{"formula": "trigonal La2Y2Lu2O9", "sg": "P3m1, trigonal", "xc": "GGA-PBE", "computed maximum bandgap in the neighbourhood of the Fermi energy [eV]": 3.612, "computed E_LUMO − E_HOMO [eV]": 3.612}
{"formula": "tetragonal hafnium oxide", "xc": "LDA+U", "computed maximum bandgap in the neighbourhood of the Fermi energy [eV]": 4.515, "computed E_LUMO − E_HOMO [eV]": 4.515, "measured": "HfO2 (phase not stated): band gap = 5.5 eV (bulk)"}
{"formula": "monoclinic Mg3HgS3Se", "sg": "Pm, monoclinic", "case": "neutral missing selenium atom, 32-site supercell", "xc": "HSE06@PBE", "computed maximum bandgap in the neighbourhood of the Fermi energy [eV]": 2.598, "computed E_LUMO − E_HOMO [eV]": 2.598}
{"formula": "orthorhombic TiHfO4", "sg": "Pmma, orthorhombic", "case": "neutral missing hafnium atom, 24-site supercell", "xc": "revTPSS", "computed maximum bandgap in the neighbourhood of the Fermi energy [eV]": 2.300, "computed E_LUMO − E_HOMO [eV]": 0.169, "measured": "TiHfO4 (orthorhombic, Pbcn): optical gap = 3.42 eV (nanostructure, nanocrystalline sputtered film, allowed indirect transition, optical transmission)"}
{"formula": "Hf3S5Se", "sg": "P3m1", "xc": "HSE06@PBE", "computed maximum bandgap in the neighbourhood of the Fermi energy [eV]": 1.410, "computed E_LUMO − E_HOMO [eV]": 1.410, "measured": "Hf3S5Se (alloy, P-3m1): band gap = 1.73 eV (300 K, optical absorption edge)"}
{"formula": "rhombohedral Li2TaNbO6", "sg": "R3, rhombohedral", "xc": "GGA-PBE", "computed maximum bandgap in the neighbourhood of the Fermi energy [eV]": 3.496, "computed E_LUMO − E_HOMO [eV]": 3.496}
{"formula": "TiSiC2", "sg": "P3m1", "case": "Ta substituting for Ti (site 3 of 4), 1 in 12", "xc": "GGA-PBE", "computed maximum bandgap in the neighbourhood of the Fermi energy [eV]": 0.543, "computed E_LUMO − E_HOMO [eV]": 0.000}
{"formula": "rhombohedral InAl3O6", "sg": "R3, rhombohedral", "case": "erbium-for-indium substitution, 1/4 substitution", "xc": "GGA-PBEsol", "computed maximum bandgap in the neighbourhood of the Fermi energy [eV]": 2.031, "computed E_LUMO − E_HOMO [eV]": 0.847}
{"formula": "tetragonal Mg2CdZnO4", "sg": "P4/mmm, tetragonal", "case": "neutral missing oxygen atom (next to 2 Cd and 4 Mg), 32-site supercell", "xc": "HSE03", "computed maximum bandgap in the neighbourhood of the Fermi energy [eV]": 2.165, "computed E_LUMO − E_HOMO [eV]": 2.165}
{"formula": "Ga3Al2N5", "sg": "Cm", "xc": "r²SCAN", "computed maximum bandgap in the neighbourhood of the Fermi energy [eV]": 3.227, "computed E_LUMO − E_HOMO [eV]": 3.227, "measured": "Al0.4Ga0.6N (alloy, wurtzite, P63mc): band gap = 4.22 eV (film, 295 K, optical transmission)"}
{"formula": "orthorhombic MgAl2HfO6", "sg": "Imm2, orthorhombic", "case": "bismuth-for-magnesium substitution, 1/4 substitution", "xc": "WC", "computed maximum bandgap in the neighbourhood of the Fermi energy [eV]": 2.828, "computed E_LUMO − E_HOMO [eV]": 0.252}
{"formula": "rhombohedral Sc4InN5", "sg": "R-3m, rhombohedral", "xc": "GGA-PBEsol", "computed maximum bandgap in the neighbourhood of the Fermi energy [eV]": 0.397, "computed E_LUMO − E_HOMO [eV]": 0.397}